First-principles data

crystal  space group  case  experimental value  method  remark  result
ordered W0.5Mo0.5S2  P-6m2  Mo(S)^0 (next to 3 Mo), 24-atom cell, chemical potentials of the pure elements  -  r²SCAN  doubtful: it includes the strain energy of another functional's geometry  formation energy E_f 4.96 eV
Li3LaCSe  P3m1  -  -  GGA-PBEsol  -  electron effective mass 0.70 mₑ
AgSnTeSe  R3m  (11-20) face, 8.4-Å-thick slab  -  WC  -  VBM depth below vacuum 5.08 eV
bcc Fe  Im-3m  (001) surface, 9.8 Å film  -  WC  -  magnetic moment 2.40 Bohr magnetons per atom
antimony tritelluride  Pnma  -  Sb2Te3 (R-3m): volume = 31.97 Å³/atom (302 K, diffraction)  r2SCAN+rVV10  -  cell volume per atom 33.8 Å³ per atom
MnCoAlIn  Imma  -  -  revPBE  doubtful: it includes the strain energy of another functional's geometry  E_form 0.04 eV/atom
cubic argentous oxide  -  (111) face, 8.1-Å-thick slab  -  HSE06  -  conduction band minimum below the vacuum level 4.23 eV
α-cristobalite germanium oxide  -  Bi(Ge), site fraction 1/8  -  RPBE  -  net spin magnetic moment per cell 1 Bohr magnetons; largest single-site spin moment (m_max) 0.244 Bohr magnetons